DFT results

Compound, Space group, System, experimental value, Theory, Remark, Result
B2 PdAl, -, -, -, r2SCAN, without LO-TO splitting, highest zone-center phonon frequency 239 cm⁻¹
YCo₂P₂, No. 139, -2.4% (100) biaxial strain, -, HSE06, -, lowest optical phonon at the zone centre (negative if imaginary) 181.8 cm⁻¹
BaCa₂PSb, No. 99, -, -, PBEsol, -, calculated smallest direct gap 1.619 eV
Cs₂KRbS₂, No. 115, -, -, r²SCAN+rVV10, -, mean electron effective mass 0.36 electron masses
SrInClBr₂, No. 11, -2.4% (001) biaxial strain, -, PBEsol, -, "energy relative to the unstrained cell 3.140 meV/atom; mean in-plane stress, positive in tension -0.665 GPa"
AgAuCuSbTe₄, No. 16, in the unit cell of AgAuCuVTe₄, -, PBEsol, without LO-TO splitting, highest zone-center phonon frequency 145 cm⁻¹
Mg₄LaCd, No. 123, -, -, r2SCAN, -, formation energy -0.1 eV per atom
antiperovskite La₃InO, No. 221, -, -, r2SCAN, -, bulk modulus 70 GPa
W5NbRh2, P-4m2, -, -, PBEsol, -, elastic constant C33 544.3 GPa; elastic constant C44 82.34 GPa; Poisson's ratio (Hill average) 0.320; longitudinal speed of sound in a polycrystal 5.288 km/s; transverse speed of sound in a polycrystal 2.722 km/s; elastic Debye temperature 364.3 K
BeZn₄S₅, No. 160, -, -, PBEsol, -, volume 18 Å³ per atom
TiTaNbC3, P4mm, on the lattice of VTaNbC3, -, PBEsol, -, calculated band gap 0.0 eV
Mg₅TiAl₂, No. 21, -, -, MACE-MPA-0 (machine-learned potential), -, lowest optical phonon at the zone centre (negative if imaginary) 98.37 cm⁻¹
YPtAuAg, No. 119, uniaxial strain ε = +0.5% along [001], -, PBEsol, -, calculated band gap 0.0 eV
Ba₂SrInN, No. 123, -, -, MS2, doubtful: it includes the strain energy of another functional's geometry, formation energy -0.4 eV per atom
ordered Ba₀.₇₅Ca₀.₂₅, No. 225, in the unit cell of Ba₃Sr, -, AM05, doubtful, mean Fermi velocity 1.921 10⁵ m/s
Sc5Ir, C2/m, -, -, r2SCAN, -, mean distance from the Ir site to its 8 nearest neighbours 2.772 Å
Nb₂Pt, No. 129, -, -, r2SCAN, -, volume 17 Å³ per atom
WTaPd4, P4/mmm, -, -, PBEsol, -, lowest optical phonon at the zone centre (negative if imaginary) 63.78 cm⁻¹; resistivity from phonons at 300 K (in the basal plane) 9.984 μΩ cm; resistivity from phonons at 300 K (along c) 18.89 μΩ cm; electron-phonon coupling constant λ 0.424; electrons' mean free path at 300 K 8.206 nm
AuAg₂Zn, No. 139, in the unit cell of AuCu₂Zn, -, TM, -, calculated band gap 0.0 eV
Zn₂GeTe₄, No. 121, uniaxial strain ε = -0.75% along [100], -, MACE-MPA-0+D3(BJ) (machine-learned potential), -, lowest optical phonon at the zone centre (negative if imaginary) 51.77 cm⁻¹
NiAs-type ScTe, -, "uniaxially strained by +2% along [11̄00], zero transverse strain", -, PBEsol, -, density of states within about 0.2 eV of the Fermi level 0.818 states/eV per atom
SrNi2As2, I4/mmm, -, -, r2SCAN, -, volume 18 Å³ per atom
HfMoGe, No. 62, uniaxial strain ε = +0.5% along [010], -, r2SCAN, without LO-TO splitting, highest zone-center phonon frequency 308 cm⁻¹
NiAs-type SnCu, -, +2.4% (101̄0) biaxial strain, -, HSE06, without LO-TO splitting, highest zone-center phonon frequency 199 cm⁻¹
AgCl, P63mc, -, AgCl (Fm-3m): volume = 21.33 Å³/atom (diffraction), PBEsol, -, volume 25 Å³ per atom
Sc₂RuPt, No. 123, -, -, AM05, -, lowest optical phonon at the zone centre (negative if imaginary) 127.1 cm⁻¹
Ca₂Zn₃Al, No. 8, -, -, LDA, doubtful: it includes the strain energy of another functional's geometry, formation energy -0.3 eV per atom
Sr₂CaZr₃N₆, No. 12, -, -, MS2, doubtful: it includes the strain energy of another functional's geometry, formation energy -1.5 eV per atom
Sr₃CaS₃O, No. 38, -, -, AM05, -, volume 24 Å³ per atom
Nb₃Zn, No. 221, -, -, WC, -, volume 17 Å³ per atom
CoAu₂CuSn₂, No. 71, -, -, PET-OMat-S (machine-learned potential), not the ground state, volume 18 Å³ per atom
Co₂AlSi₂, No. 164, +1.5% (101̄0) biaxial strain, -, PBEsol, -, calculated band gap 0.0 eV